DFT results

* BiSb3Se4Te2 (Pm), sheet, 1 layer: HSE06@PBE calculated Eg^dir 1.497 eV
* 4H-SiC (P63mc), (10-10) surface, 10.7 Å film, hydrogen-capped: GGA-PBE calculated Eg^dir 2.840 eV [measured: bulk SiC (cubic, F-43m): smallest direct gap = 6.0 eV (300 K)]
* Zr2TiSnN4Cl4 (Fmm2), sheet, 1-layer-thick film: HSE calculated Eg^dir 2.470 eV
* CdCl2 (R-3m), sheet, 1-layer-thick film: LDA calculated Eg^dir 3.719 eV [measured: bulk CdCl2 (R-3m): band gap = 6.4 eV (single crystal, near-normal-incidence reflectance)]
* MoSSe (P63mc), sheet, 3 layers: LDA calculated Eg^dir 0.580 eV
* 1T-HfS2 (P-3m1), sheet, 1-layer-thick film: rVV10 calculated Eg^dir 2.082 eV
* AlSe (C2/m): LDA calculated Eg^dir 1.933 eV
* SnGeO4 (Cmmm), (010)-oriented surface, 13.3 Å thick layer: HSE06@PBE calculated Eg^dir 2.306 eV
* γ-CuCl, (110)-oriented surface, 5.6 Å thick layer: GLLB-SC calculated Eg^dir 3.516 eV [measured: bulk CuCl (F-43m): band gap = 3.4 eV (direct)]
* monoclinic HfO2 (P2_1/c): HSE06@PBE calculated Eg^dir 5.902 eV [measured: smallest direct gap = 5.61 eV (monoclinic, powder, 300 K, diffuse reflectance)]
* GeSiO4 (P2_1/c), (001)-oriented surface, 9.4 Å thick layer: GGA-PBE calculated Eg^dir 2.583 eV
* CdHgTe2 (P3m1): r²SCAN calculated Eg^dir 0.243 eV